DFT results

Ti2Ni2GaP (R3m) was studied in LDA, where its enthalpy of formation equals -0.8 eV per atom. Within r2SCAN+rVV10, BePbAs₂ (No. 160) is found to have a total density of states (TDOS) at EF of 0.085 states/eV per atom. Ga5AlPAs5 (Pm) was studied in PET-OMat-S (machine-learned potential), where its cell volume per atom equals 23 Å3/atom. Mg₄SnSiO₈ (No. 216) was studied in LDA (remark: doubtful), where its hole eff. mass (directional harmonic avg.) equals 3.617 m_e. Experimentally, KSrVO4 (Pnma) has a volume of 15.30 Å³/atom (diffraction). Within PET-OMAD-S (machine-learned potential), KSrVO4 (Pnma) is found to have a cell volume per atom of 15 Å3/atom. Within optB88-vdW, ScNbPS₂ (No. 160) (-1% (0001) biaxial strain) is found to have a cell volume per atom of 19 Å3/atom. ordered Ge₀.₃Si₀.₇ (No. 44) (-1.5% (001) biaxial strain) was studied in Tersoff (force field), where its E_strained − E_unstrained equals 4.371 meV per atom and its ⟨σ∥⟩ (tension positive) equals -2.272 GPa. In the lab, LiZnPS4 (I-4) at ambient pressure shows an optical gap of 3.38 eV (at an unstated temperature). Within HSE06@PBE, LiZnPS₄ (No. 82) (external pressure of 2 GPa) is found to have a calculated energy gap of 3.7 eV.